First-principles data

Task: estimate the MACE-MPA-0 (machine-learned potential) result for ZrTiO4 in R-3m.
Answer: V/N 10.4 Å³/atom

Q: What does PBEsol give for LiAuH₂O₂ in Pm?
A: The V/N is 10.1 Å³/atom.

Q: What does PBE give for AuSn2 in I4/mmm (-3.6% biaxial strain in the (001) plane)?
A: The V/N is 24.1 Å³/atom.
Experiment gives unstrained AuSn2 (Pbca) a volume of 23.88 Å³/atom (diffraction).

Task: estimate the PBEsol result for Ga₄AlNAs₄ in R3m.
Answer: V/N 20.4 Å³/atom